## tungsten phosphide in P-6m2, hexagonal, -1% uniaxial strain along [11-20]
SevenNet-l3i5 (machine-learned potential) results
cell volume per atom: 14.4 A^3/atom
experiment: unstrained WP (Pnma): volume = 14.39 Å³/atom (diffraction)

## Li2TaNbS6 in P4/m, tetragonal, at 6 GPa
RPBE+SOC results
theoretical band gap E_g: 0.00 eV

## GeSi3O8 in Immm, orthorhombic
PBE0@PBE results
theoretical band gap E_g: 6.28 eV

## ScAl2 in Fd-3m, cubic, on the lattice of YAl2
PET-OMat-S (machine-learned potential) results
Hill-averaged shear modulus G_H: 49.07 GPa
E_VRH: 114.8 GPa
C11: 128.2 GPa
C12: 22.64 GPa
C44: 46.75 GPa

## Fe2STe, 2D form, +4.8% uniaxial strain in its plane, at right angles to a shortest lattice vector
DFT-PBEsol results
remark: doubtful
transverse in-plane strain ε_trans: -1.250 %

## BaCuSnSe4 in I4mm, tetragonal
SevenNet-l3i5 (machine-learned potential) results
cell volume per atom: 27.8 A^3/atom

## Hf2ZrMoN4 in P3m1
PET-OMat-S (machine-learned potential) results
cell volume per atom: 11.8 A^3/atom

## Ti4FeIr2Ni in R-3m, rhombohedral
RPBE results
density of states within about 0.2 eV of the Fermi energy: 0.792 states/eV per atom
degree of spin polarisation around E_F: 21.21 %
maximum local spin moment: 1.265 μB

## Nb3Sb in Pm-3n, cubic
DFT-PBEsol results
theoretical band gap E_g: 0.00 eV
experiment: band gap = 0 eV (a metal, no gap)

## GaAl5Sb6 in Pm, +3.38% shear strain between [010] and [100]
LAK results
theoretical lowest direct band-gap energy E_dir: 1.257 eV

## Sr2TiPbO6 in Fm-3m, cubic
SevenNet-0 (machine-learned potential) results
Hill-averaged shear modulus G_H: 63.25 GPa
E_VRH: 162.7 GPa
C11: 231.2 GPa
C12: 74.90 GPa
C44: 54.88 GPa

## rocksalt zirconium nitride, -0.75% biaxial strain in the (001) plane
DFT-PBE results
cell volume per atom: 12.0 A^3/atom
experiment: unstrained ZrN (Fm-3m): volume = 11.99 Å³/atom (diffraction)

## phi-AgIn2 in I4/mcm, tetragonal, -0.8% biaxial strain in the (001) plane
PET-OMAD-S (machine-learned potential) results
strain energy per atom: 0.671 meV/atom
mean in-plane stress σ_∥ (positive = tensile): -0.616 GPa

## HgZnS2 in P3m1, trigonal, -1% biaxial strain in the (10-10) plane
PBE+D3(BJ) results
strain energy per atom: 1.240 meV/atom
mean in-plane stress σ_∥ (positive = tensile): -0.814 GPa

## Fe2GeSi in P-6m2, hexagonal
WC results
density of states within about 0.4 eV of the Fermi energy: 0.766 states/eV per atom
degree of spin polarisation around E_F: -57.14 %
maximum local spin moment: 1.222 μB

## Li2AuSn in F-43m, cubic
rev-vdW-DF2 results
cell volume per atom: 17.6 A^3/atom
experiment: volume = 16.68 Å³/atom (diffraction)

## AuTlTe2 in I-4m2, tetragonal, -2.25% biaxial strain in the (001) plane
DFT-r2SCAN results
frequency of the lowest Γ-point optical mode (negative values denote imaginary frequencies): 34.27 1/cm

## TaW in P2/m
DFT-PBE results
closest interatomic contact involving tungsten: 2.710 Å

## GaAlP2 in P3m1, trigonal, +1.6% uniaxial strain along [0001], other dimensions held
GFN1-xTB (tight binding) results
strain energy per atom: 2.457 meV/atom
σ_uniaxial (tensile > 0): 2.218 GPa

## sodium bismuth titanate in P4mm, tetragonal, +1.5% biaxial strain in the (001) plane, other dimensions held
SevenNet-l3i5+D3(BJ) (machine-learned potential) results
strain energy per atom: 4.805 meV/atom
mean in-plane stress σ_∥ (positive = tensile): 3.998 GPa

## Al2SeS, sheet
DFT-r2SCAN results
heat of formation: -0.92 eV atom⁻¹

## HfMn6Sn4Ge2 in P6/mmm, hexagonal
DFT-PBE results
magnetic moment per atom: 0.95 μB per atom

## NbMoN2 in P-3m1, P-3m1 order with 25% unlike pairs
DFT-PBEsol results
cell volume per atom: 10.3 A^3/atom

## Sc2TeSe in P3m1
r2SCAN+D3(BJ) results
remark: doubtful: the average over energy may be far from the value at the Fermi level itself, and can even change the other way
density of states within about 0.4 eV of the Fermi energy: 0.550 states/eV per atom